DFT results

Experiment gives ScSb (Fm-3m) a volume of 25.14 Å³/atom (diffraction). With r2SCAN, we obtain for rock-salt ScSb a volume of 25.4 Å³/atom.